| Formula | Space group | System | measured | Theory | Remark | Result |
|---|---|---|---|---|---|---|
| Zn2MnPN4 | No. 38 | - | - | DFT-PBEsol | - | shear modulus (Hill average) 87.23 GPa; Young's modulus (Hill average) 227.2 GPa; largest spin moment on one atom 3.189 μB; Poisson's ratio (Hill average) 0.302; longitudinal speed of sound in a polycrystal 7.563 km/s; transverse speed of sound in a polycrystal 4.028 km/s |
| Pd3Se4 | C2/m | -0.5% uniaxial strain along [100] | - | DFT-r2SCAN | - | lattice constant a 12.79 Å; lattice constant b 3.841 Å; lattice constant c 6.401 Å; density 7.655 g/cm³; mean distance to the nearest neighbour 2.548 Å; shortest distance from Pd to its first shell of neighbours 2.531 Å |
| In4N3P | Cm | - | - | MACE-MPA-0 (machine-learned potential) | - | volume 18 Å³/atom |
| Pt8Zr | I4/mmm | - | - | DFT-r2SCAN | - | density of states within about 0.2 eV of the Fermi level 0.885 states/eV per atom; shear modulus (Hill average) 85.31 GPa; Young's modulus (Hill average) 230.1 GPa; elastic constant C11 378.9 GPa; elastic constant C12 168.2 GPa; elastic constant C13 213.2 GPa |
| Co4Si | No. 87 | ferromagnetic (001) sheets with alternating magnetization | - | WC | - | density of states within about 0.4 eV of the Fermi level 1.529 states/eV per atom; largest spin moment on one atom 0.005 μB |
| Co3Cu5 | P4mm | - | - | PBEsol+SOC | - | calculated band gap 0.0 eV |
| MnFe2SiGe | No. 25 | - | - | DFT-r2SCAN | - | formation energy -0.1 eV/atom |
| MgNi2O4 | No. 227 | - | - | OFR2 | - | density of states within about 0.4 eV of the Fermi level 0.481 states/eV per atom; spin polarisation near the Fermi level 99.65 %; largest spin moment on one atom 0.831 μB |
| ordered PbZr0.5Ti0.5O3 | No. 25 | +0.75% equibiaxial strain in (001) | PbZr0.5Ti0.5O3 (alloy, P4mm): refractive index 2.54 (film, ellipsometry at 633 nm); PbZr0.5Ti0.5O3 (perovskite, P4mm): electronic permittivity 5.64 (film, spectroscopic ellipsometry) | DFT-PBEsol | - | lowest optical phonon at the zone centre (negative if imaginary) -57.45 cm⁻¹; mean electronic relative permittivity 6.566; long-wavelength refractive index (mean over directions) 2.562 |
| ZrTi2Mo | No. 123 | - | - | EAM (force field) | doubtful: it relaxed to a cell whose proportions differ from the given one's by over 8%; without LO-TO splitting | highest zone-center phonon 246 cm-1 |
| ordered Ga0.6Al0.4P0.8Sb0.2 | No. 160 | -2.25% equibiaxial strain in (11-20) | - | SevenNet-0 (machine-learned potential) | - | energy relative to the unstrained cell 8.113 meV/atom; mean in-plane stress, positive in tension -2.631 GPa |
| ordered Ga0.8Al0.2Sb | No. 8 | -0.8% equibiaxial strain in (11-20) | - | DFT-r2SCAN | - | energy relative to the unstrained cell 1.464 meV/atom; mean in-plane stress, positive in tension -0.953 GPa |
| Ti4O5 | No. 87 | +1% [001] uniaxial strain | - | DFT-r2SCAN | - | density of states within about 0.2 eV of the Fermi level 0.413 states/eV per atom; energy relative to the unstrained cell 1.348 meV/atom; uniaxial stress, positive in tension 4.353 GPa |
| Mn5Ni | No. 194 | - | - | DFT-r2SCAN | doubtful | reflectance at 589 nm 63.63 %; refractive index at 589 nm 3.667; extinction coefficient at 589 nm 4.307; refractive index at 193 nm 1.047; extinction coefficient at 193 nm 2.555 |
| CrPt2Cd | No. 123 | +2.4% [110] uniaxial strain | - | AM05 | - | magnetic moment 0.0 μB/atom |
| AgAu2Pb | No. 36 | -0.75% equibiaxial strain in (100) | - | DFT-PBEsol | doubtful | density of states within about 0.2 eV of the Fermi level 0.373 states/eV per atom |
| MnRh | Pm-3m | - | - | PET-OMat-S (machine-learned potential) | - | longitudinal speed of sound in a polycrystal 5.239 km/s; transverse speed of sound in a polycrystal 3.007 km/s; elastic Debye temperature 413.5 K |
| RhMn3Ag2 | No. 6 | - | - | DFT-r2SCAN | - | formation energy -0.1 eV/atom |
| YSc2Te3 | No. 164 | - | - | HSE12s | - | density of states within about 0.2 eV of the Fermi level 0.578 states/eV per atom |
| Ca3Ta2O3Te4 | No. 173 | - | - | DFT-r2SCAN | - | formation energy -1.9 eV/atom |
| TiWPt2Si2 | No. 11 | - | - | DFT-r2SCAN | - | density 12.79 g/cm³; mean distance to the nearest neighbour 2.423 Å; lattice constant a 6.305 Å; lattice constant b 3.841 Å; lattice constant c 7.269 Å; β of the conventional cell 90.39 ° |
| SrAg2GeS2Se2 | No. 1 | -2% equibiaxial strain in (010) | - | DFT-PBEsol | - | energy relative to the unstrained cell 3.270 meV/atom; mean in-plane stress, positive in tension -1.073 GPa |
| Fe6PtNi | Fm-3m | - | - | BEEF-vdW | - | density of states within about 0.2 eV of the Fermi level 1.087 states/eV per atom; spin polarisation near the Fermi level -61.46 %; largest spin moment on one atom 2.587 μB |
| In6NSb5 | No. 25 | - | - | MGGAC | - | calculated band gap 0.0 eV |